Simulation summary

## AgCuO$_{6}$V$_{2}$ (No. 63)
PBE+U results
volume per atom: 11 A^3/atom

## ordered Al$_{0.25}$In$_{0.75}$As (No. 215), in the AlIn$_{3}$P$_{4}$ lattice
r2SCAN meta-GGA results
wavenumber of the lowest-lying optical phonon at the Brillouin zone centre (negative if imaginary): 36.52 cm-1

## GeSi$_{5}$ (No. 10)
DFT (PBEsol) results
smallest first-neighbour distance of germanium: 2.385 Å
distance from Ge to its farthest first-shell neighbor: 2.443 Å

## HfO$_{6}$PbSr$_{2}$ (No. 123)
r2SCAN meta-GGA results
electron band mass: 0.24 mₑ

## Hf$_{2}$N$_{2}$O (No. 15), biaxially strained by -3% in the (001) plane
r2SCAN meta-GGA results
mean biaxial stress (tension positive): -16.25 GPa

## CdCuO$_{4}$Sn$_{2}$ (No. 25), pressure: 6 GPa
PBE+D3(BJ) results
density of states within about 0.2 eV of the Fermi energy: 0.491 states/eV per atom

## PbTe$_{2}$Zn, freestanding sheet, +1% equibiaxial in-plane strain
PBE0@PBE results
electron affinity χ: 4.0 eV

## B$_{3}$Ni$_{4}$O$_{10}$Sb (No. 8)
PBE+U results
maximum spin magnetic moment on a single atom: 1.800 μB

## HfO$_{6}$SnSr$_{2}$ (No. 83)
MACE-MPA-0 (machine-learned potential) results
volume per atom: 14 A^3/atom

## CdZn4Se5 (I-4m2)
PET-OMAD-S (machine-learned potential) results
formation enthalpy: -0.6 eV per atom

## HfNbO₄ (P4̄m2), under uniaxial strain of -3.6% in the [110] direction
DFT (PBE) results
volume per atom: 11 A^3/atom

## MnS$_{3}$Sb (No. 148), biaxially strained by -1.6% in the (0001) plane
vdW-DF-C09 results
directionally averaged hole effective mass (harmonic mean): 1.291 mₑ
maximum spin magnetic moment on a single atom: 2.533 μB

## NbAs (Fm-3m)
PET-OMAD-S (machine-learned potential) results
volume per atom: 18 A^3/atom
experiment: NbAs (I41md): volume 17.39 Å³/atom (diffraction)

## O$_{2}$PtS$_{2}$Sr$_{2}$ (No. 44), uniaxial strain ∥ [001]: +0.5%
DFT (PBE) results
remark: doubtful
density of states within about 0.2 eV of the Fermi energy: 0.123 states/eV per atom

## tetragonal lanthanum dicarbide (No. 139)
DFT (PBE) results
volume per atom: 17 A^3/atom
experiment: volume 16.95 Å³/atom (diffraction)

## cubic cesium lead fluoride (No. 221)
HSE06@PBE results
theoretical bandgap energy: 3.7 eV